When Li3BiO3 [P-3] is calculated with DFT-HSE06, the magnetic moment is 0.00 μ_B/atom.

We ran DFT-PBE on Mn2NbN2H [P63/mmc] and found that its ΔE$_f$ is -0.38 eV atom⁻¹.

When HfGeSe [P4/nmm] is calculated with DFT-r2SCAN, the computed energy gap is 0.00 eV.

When Ni$_5$BSe$_2$ [I4/mcm, No. 140] is calculated with DFT-PBE, the volume is 12.3 Å^3/atom.

We ran DFT-r2SCAN on YInF$_6$ [R-3, No. 148] and found that its K$_0$ is 6 GPa.

We ran DD-RSH-CAM with spin-orbit coupling on β-copper(I) iodide [P-3m1, No. 164] and found that its computed energy gap is 3.58 eV. Experimentally, CuI (γ, F-43m) has a band gap of 3.1 eV (direct).

When LaTeCl [Pnma, No. 62] is calculated with DFT-PBE, the crystallographic density D$_x$ is 5.81 g/cc and the atomisation energy per atom is 4.69 eV atom⁻¹.

We ran r2SCAN+rVV10 on Ag2GeTe3 [Imm2] and found that its computed energy gap is 0.00 eV. Experiment gives Ag2GeTe3 (phase not stated) a band gap of 0.25 eV (electrical).

When AuCu3-type LaPb$_3$ is calculated with DFT-r2SCAN, the magnetic moment is 0.00 μ_B/atom.

We ran r2SCAN+rVV10 on K$_3$MnFeS$_4$ [P2$_1$2$_1$2$_1$, No. 19] and found that its computed energy gap is 1.34 eV.

We ran DFT-PBE on AgInF$_4$ [I-4m2, No. 119] and found that its computed direct gap E$_g$^dir is 1.57 eV.

We ran DFT-r2SCAN on Cs$_2$HgInBr$_6$ [Fm-3m, No. 225] and found that its computed energy gap is 0.00 eV.

We ran PBEsol+DMFT at 600 K with a fixed double counting on LiV$_3$S$_4$ [P-3m1, No. 164] (double counting: fixed, kelvin: 600) and found that its magnetic-ion character at the poorer band edge in DMFT, set to 0 if gapless or if a wide band determines the gap is 0.0 %.

We ran DFT-HSE06 on LiLaTe$_2$ [I4$_1$/amd, No. 141] and found that its computed energy gap is 1.79 eV.

We ran DFT-r2SCAN on CsAgAs2O6 [P1] and found that its computed energy gap is 2.16 eV.

We ran DFT-r2SCAN on SrWO4 [I-42m] and found that its crystallographic density D$_x$ is 5.71 g/cc, its decomposition energy (negative if stable) is 109 meV per atom and its atomisation energy per atom is 6.30 eV atom⁻¹. In experiments on SrWO4 (tetragonal, I41/a), the density is 6.372 g/cm³ (X-ray).

When PdPtBr$_4$ [R-3, No. 148] is calculated with r2SCAN+rVV10, the ΔE$_f$ is -0.28 eV atom⁻¹.

We ran DFT-HSE06 on Sr$_2$La$_2$N$_3$Cl [R-3m, No. 166] (spin-unpolarized) and found that its volume is 20.5 Å^3/atom.

We ran DFT-r2SCAN on Sr$_3$Cr$_2$Ir$_2$O$_{12}$ [Pn-3m, No. 224] and found that its volume is 12.0 Å^3/atom.

When europium thiosilicate (Eu$_2$SiS$_4$) [P2$_1$, No. 4] is calculated with DFT-r2SCAN, the volume is 23.8 Å^3/atom. Experiment gives Eu2SiS4 (P21/m) a volume of 23.93 Å³/atom (100 K, diffraction).

When Na$_3$Cd$_2$Cl$_7$ [R-3m, No. 166] is calculated with HSE06+D3, the volume is 25.3 Å^3/atom.

When Li$_2$CuRe$_3$O$_{12}$ [P-1, No. 2] (compare: mixture) is calculated with LDA against the same mixture, the LDA energy relative to the mixture of competing phases is 84 meV per atom.

We ran DFT-r2SCAN on Zr$_2$FeAl$_3$ [P6$_3$/mmc, No. 194] and found that its magnetic moment is 0.00 μ_B/atom.

When CsMnO$_2$ [I-4, No. 82] is calculated with r2SCAN+U, the ΔE$_f$ is -1.80 eV atom⁻¹.

When Ba2CrCd2Sb2O2 [I4/mmm] is calculated with DFT-r2SCAN, the magnetic moment is 0.00 μ_B/atom.

When Fe$_3$Nb$_3$SbTe$_3$ [R3m, No. 160] is calculated with r2SCAN+rVV10, the magnetic moment is 0.00 μ_B/atom.

When Ag$_3$NiCl$_8$ [R-3, No. 148] is calculated with r2SCAN+U, the largest atomic magnetic moment is 1.69 μB, the μ_0M_s is 0.00 T and the min(E$_{non}$-FM) − E$_{FM}$ is -5 meV per magnetic atom.

We ran r2SCAN+rVV10 on cristobalite-type boron phosphate [I-4, No. 82] and found that its magnetic moment is 0.00 μ_B/atom.

We ran r2SCAN+U on potassium hexachlorotungstate(IV) (K$_2$WCl$_6$) [C2/m, No. 12] and found that its volume is 27.4 Å^3/atom.

We ran DFT-r2SCAN on Fe$_2$CoRhN [P4/mmm, No. 123] and found that its magnetic moment is 1.70 μ_B/atom.

We ran the learned potential PET-MAD, at its own relaxed structure and not DFT's on CsZrTaO$_5$ [P2$_1$/m, No. 11] and found that its volume from machine-learning force field relaxation without DFT refinement is 17.46 Å^3/atom, its formation energy E$_f$ from a purely MLIP-based relaxation is -3.155 eV atom⁻¹ and its ΔE$_{hull}$ from MLFF-only structural relaxation is 36 meV per atom.

We ran DFT-r2SCAN on NiOsAs$_4$ [P2/m, No. 10] and found that its computed energy gap is 0.00 eV.